Computed values

## GeSi3O8 in C2, under uniaxial strain of -2% in the [001] direction
DFT (PBEsol) results
volume: 14.5 Å³ per atom

## TiNbMo2 in C2/m
PET-OMat-S (machine-learned potential) results
volume: 16.5 Å³ per atom

## KLaHf2O6 in Amm2
DFT (PBEsol) results
mean electron mass: 0.62 electron masses

## FeCo2Pt3Ni2 in P4mm
MACE-MPA-0 (machine-learned potential) results
remark: without LO-TO splitting
top optical phonon: 224 cm⁻¹

## 2H-gallium phosphide, under uniaxial strain of -1% in the [11-20] direction
SevenNet-0+D3(BJ) (machine-learned potential) results
remark: without LO-TO splitting
top optical phonon: 329 cm⁻¹
measured: unstrained GaP (F-43m): highest zone-centre phonon = 366 cm⁻¹ (300 K, infrared reflectivity)

## Pb4SSeTe2 in Pmm2, (001) in-plane biaxial strain of -0.8%
PET-MAD-S 1.6 (machine-learned potential) results
volume: 31.4 Å³ per atom

## AlIn3P4 in P-43m
DFT (PBEsol) results
Poisson's ratio (Hill average): 0.291
Vickers hardness (empirical estimate): 5.246 GPa
longitudinal speed of sound in a polycrystal: 5.243 km/s
transverse speed of sound in a polycrystal: 2.849 km/s
elastic Debye temperature: 328.0 K

## HgNI in P21/c, at 4 GPa
AM05 results
remark: doubtful: the gap is so narrow that the bands may be crossed or inverted
calculated band gap: 0.11 eV